Simulation summary

Formula & Symmetry & System & experiment & Theory & Remark & Result \\
\hline
V2MnFe & P4/mmm & - & - & LDA & doubtful: it includes the strain energy of another functional's geometry & heat of formation -0.27 eV per atom \\
ordered Sn0.5Si0.5O2 & P2_1 & +3.6% axial strain along [100] at fixed cross-section & - & AM05 & - & electron effective mass 0.57 m_e \\
IrCuAl2 & Cmmm & - & - & SevenNet-l3i5 (machine-learned potential) & - & lowest zone-center optical phonon frequency (negative if imaginary) 52.63 cm⁻¹ \\
In2CN & R-3m & - & - & rSCAN & - & cell volume per atom 13.2 Å³/atom \\
CuO (cupric oxide) & P4/nmm & - & - & LDA & - & N(E) within ~0.4 eV of E_F 0.485 states/eV per atom \\
CuPt-type In0.5Ga0.5P & - & 1 GPa & - & PBEsol & - & cell length a 3.980 Å; unit-cell edge length c 19.60 Å; D_calc 4.567 g/cm^3; average nearest-neighbor distance 2.392 Å; shortest P nearest-neighbour distance 2.338 Å; distance from P to its farthest first-shell neighbor 2.530 Å \\
rock-salt PbSe & Fm-3m & +1.6% biaxial strain in the (001) plane & unstrained PbSe (Fm-3m): volume 28.71 Å³/atom (diffraction) & PET-OMat-S (machine-learned potential) & - & cell volume per atom 30.9 Å³/atom \\
LuLaTe6 & - & ultrathin sheet, ε_biax = +1.2% in plane & - & PBEsol & - & elastic strain energy 3.980 meV per atom; average in-plane stress σ_2D (+ tensile, − compressive) 2.151 N/m \\